First-principles data

WPt2 intermetallic in #71, (001) biaxial strain, ε = +3%; DFT-HSE06; calculated electronic band gap 0.0 eV
Ta2WTi intermetallic in #225; LDA (VWN); density of states within about 0.2 eV of the Fermi energy 1.475 states/eV per atom
ordered GaP0.4Sb0.6 in #160; DFT-PBEsol (remark: without LO-TO splitting); highest optical phonon frequency at Γ 349 cm-1
Hf1 O8 Si1 Ti2 in #35, under 3 GPa; DFT-HSE06; calculated smallest direct gap 3.423 eV
Sr2Al2Si2PN5 in P1; vdW-DF2 (remark: doubtful: it includes the strain energy of another functional's geometry); formation energy from the elements -1.3 eV per atom
As1 B1 Ca3 O3 in #194; SCAN+rVV10; calculated electronic band gap 2.8 eV
iron ruthenium boride (FeRuB2) in #44; MACE-MPA-0 (machine-learned potential); average volume per atom 10 Å³/atom
Mg2NbPd3 intermetallic in #123; DFT-PBEsol; density of states within about 0.2 eV of the Fermi energy 0.417 states/eV per atom; Hill shear modulus 59.50 GPa; modulus of elasticity (Hill average) 155.1 GPa; elastic stiffness c11 223.1 GPa; elastic stiffness c12 71.37 GPa; elastic stiffness c13 110.1 GPa
Mo2P3 in P-6m2, +2.25% biaxial strain in the (0001) plane; WC; calculated electronic band gap 0.0 eV
Ga4 O8 Si1 in #12; DFT-HSE06; calculated electronic band gap 4.6 eV
ordered AlAs0.5Sb0.5 in #115, (001) biaxial strain, ε = +2.4%; DFT-r2SCAN; calculated smallest direct gap 0.951 eV
GeSc4STe6 in P-3m1; HISS+SOC; calculated electronic band gap 0.7 eV
Pb4 S1 Se4 Sr1 in #71; DFT-PBEsol; bulk elastic modulus 53 GPa
At1 Se1 in #2; r2SCAN+D3(BJ); average volume per atom 42 Å³/atom
Ag3Au3Zn4 intermetallic in #12; DFT-PBEsol; formation energy from the elements -0.2 eV per atom
Ge3 S2 Se4 Sn3 in #164; optB88-vdW (remark: doubtful: it includes the strain energy of another functional's geometry); formation energy from the elements -0.4 eV per atom
In5GaAl2O12 in P1; DFT (LDA) (remark: doubtful: it includes the strain energy of another functional's geometry); formation energy from the elements -2.2 eV per atom
indium nitride (In2N) in #186, at the lattice parameters of Sc2N; HSE12; lowest q = 0 optical phonon frequency ν_opt (minus sign if imaginary) 30.71 cm-1
Bi1 In2 S2 Sb1 in #8; r2SCAN+rVV10; direction-averaged hole mass mh (harmonic mean) 0.540 m_e
thortveitite (Sc2Si2O7) in C2/m; DD-RSH-CAM; calculated electronic band gap 8.8 eV
Ca2HgF6 in Immm, -2.4% biaxial strain in the (001) plane; DFT-PBEsol; average volume per atom 13 Å³/atom
ordered Ba2Mg0.5Zn0.5 in #123; DFT-HSE06; density of states within about 0.2 eV of the Fermi energy 0.944 states/eV per atom; Hill shear modulus 9.45 GPa; modulus of elasticity (Hill average) 22.80 GPa; elastic stiffness c11 28.96 GPa; elastic stiffness c12 4.44 GPa; elastic stiffness c13 7.30 GPa
ZrNbSn intermetallic in #139, biaxially strained by +3% in the (110) plane, cell otherwise fixed; DFT-HSE06 (remark: without LO-TO splitting); highest optical phonon frequency at Γ 224 cm-1
Mo3 Nb1 S4 Se2 Te2 in #156; HSE06+D3(BJ); calculated electronic band gap 0.0 eV
MnRu2Sb in Fm-3m; r2SCAN+rVV10; density of states within about 0.2 eV of the Fermi energy 0.596 states/eV per atom; Fermi-surface average of vF 3.308 10⁵ m/s; near-EF spin polarization 89.21 %; maximum spin magnetic moment on a single atom 3.815 μ_B; vs experimental value: ordered moment = 4.4 μB (for Mn, neutron diffraction)
MgAu2Ga intermetallic in #123; DFT-r2SCAN (remark: without LO-TO splitting); highest optical phonon frequency at Γ 230 cm-1
calcium gold antimonide (Ca2AuSb) in #123; PET-OMat-S (machine-learned potential); elastic stiffness c44 22.94 GPa; Hill-averaged Poisson ratio 0.265; longitudinal sound speed in the polycrystalline material 3.449 km s⁻¹; vt (polycrystal) 1.949 km s⁻¹; θD^el 216.2 K
Ba2Ag in R-3m; DFT-PBEsol; bulk elastic modulus 11 GPa
Ti2TaMo3 in Cmmm; TM; formation energy from the elements -0.1 eV per atom
TaPt intermetallic in #129; DFT-PBEsol; density of states within about 0.2 eV of the Fermi energy 0.466 states/eV per atom; Fermi-surface average of vF 5.559 10⁵ m/s; Hill shear modulus 89.19 GPa; modulus of elasticity (Hill average) 239.5 GPa; elastic stiffness c11 313.3 GPa; elastic stiffness c12 262.1 GPa
KGaS3 in Cmc21; BEEF-vdW; direction-averaged hole mass mh (harmonic mean) 1.624 m_e
rock salt RbH in #225; DFT-r2SCAN; Hill shear modulus 8.73 GPa; modulus of elasticity (Hill average) 21.13 GPa; elastic stiffness c11 28.07 GPa; elastic stiffness c12 4.22 GPa; elastic stiffness c44 7.07 GPa; ω_max(Γ) of the simulation cell 588.0 cm-1